DFT results

Q: What does the learned potential PET-MAD (at r2SCAN+D4's structures) give for rhombohedral RhTe$_{6}$Cl$_{3}$ (R$\bar{3}$c)?
A: The formation energy by a learned potential is -0.477 eV per atom, the height by a learned potential above the mixture, or above the other try is -40 meV per atom and the pressure by a learned potential at DFT's cell is 0.7 GPa.

Task: estimate the DFT-r2SCAN result for hexagonal Fe$_{6}$ZnGe$_{6}$ (P6/mmm).
Answer: density 7.69 g/cm³, energy above competing phases 96 meV/atom, cohesive energy 4.01 eV/atom and states at Fermi level 0.35 per eV per atom

Task: estimate the r2SCAN+D4 result for cinnabar-type mercury telluride.
Answer: volume 31.5 Å³/atom
Measurements on HgTe (F-43m) find a volume of 34.01 Å³/atom (diffraction).

Q: What does DFT-r2SCAN give for tetragonal CsIrSn$_{4}$ (I4/mcm)?
A: The calculated band gap is 0.00 eV.

Q: What does r2SCAN+rVV10 give for monoclinic CoFe$_{2}$S$_{6}$ (P2$_{1}$)?
A: The volume is 13.6 Å³/atom.

Q: What does DFT-r2SCAN give for monoclinic La$_{2}$TiVO$_{6}$ (P2$_{1}$/c)?
A: The net moment is 0.00 μB/atom.

Task: estimate the r2SCAN+U+rVV10 result for cubic FeCl$_{3}$ (ferric chloride) (Im$\bar{3}$).
Answer: net moment 0.00 μB/atom

Q: What does DFT-PBEsol give for trigonal RaBa$_{3}$Ta$_{2}$O$_{9}$ (P3)?
A: The volume is 16.5 Å³/atom.

Q: What does r2SCAN+rVV10 give for triclinic NaNi$_{2}$GeO$_{6}$ (P1)?
A: The calculated least direct gap is 0.59 eV.

Q: What does DFT-r2SCAN give for tetragonal ScMnAl (P4$_{1}$22)?
A: The volume is 17.4 Å³/atom.

Task: estimate the DFT-HSE06 result for Zn2HfTiN4 (Pc).
Answer: calculated least direct gap 2.86 eV, density 7.53 g/cm³ and energy above competing phases 33 meV/atom

Q: What does r2SCAN+D4 give for triclinic AlSe$_{6}$Br$_{3}$ (P$\bar{1}$)?
A: The net moment is 0.00 μB/atom.

Q: What does DFT-r2SCAN give for trigonal LiTlAlF$_{6}$ (P$\bar{3}$1c)?
A: The volume is 12.5 Å³/atom.

Task: estimate the optB86b-vdW result for cubic Na$_{2}$SiBr$_{6}$ (Fm$\bar{3}$m).
Answer: net moment 0.00 μB/atom

Task: estimate the DFT-PBE result for Li2NiBN (Cmcm).
Answer: volume 10.4 Å³/atom

Q: What does r2SCAN linear response give for tetragonal Ac$_{2}$NiO$_{4}$ (I4/mmm)?
A: The magnon bandwidth by linear response is 160 meV, the Curie-Weiss temperature by linear response is -503 K and the magnon speed by linear response is 67.9 km/s.

Task: estimate the DFT-PBEsol result for orthorhombic Ni$_{2}$CoSn (Cmcm).
Answer: net moment 0.00 μB/atom

Task: estimate the DFT-PBE result for orthorhombic DyBO$_{3}$ (dysprosium borate) (P2$_{1}$2$_{1}$2$_{1}$).
Answer: energy of formation -3.02 eV/atom

Q: What does rev-vdW-DF2 give for monoclinic GeICl$_{2}$ (C2/m)?
A: The net moment is 0.00 μB/atom.

Task: estimate the DFT-r2SCAN result for monoclinic CsAg$_{2}$F$_{7}$ (C2/c).
Answer: energy to give off F2 1.45 eV per molecule and mass that the first step gives off as F2 2.0 %

Q: What does r2SCAN+rVV10 give for stannite-type Cu$_{2}$HgGeTe$_{4}$?
A: The bulk modulus is 55 GPa.

Task: estimate the DFT-r2SCAN result for layered perovskite Sr2RuO4 (I4/mmm).
Answer: volume 13.7 Å³/atom
In experiments on it, the volume is 13.63 Å³/atom (295 K, diffraction).

Q: What does DFT-PBE give for hexagonal Mg$_{2}$FeCo$_{3}$ (P6$_{3}$/mmc)?
A: The density is 5.79 g/cm³, the energy above competing phases is 13 meV/atom, the cohesive energy is 3.85 eV/atom and the states at Fermi level is 0.93 per eV per atom.

Task: estimate the DFT-r2SCAN result for orthorhombic LuCoGa (Pnma).
Answer: density 10.26 g/cm³, energy above competing phases 57 meV/atom, cohesive energy 4.37 eV/atom and states at Fermi level 0.69 per eV per atom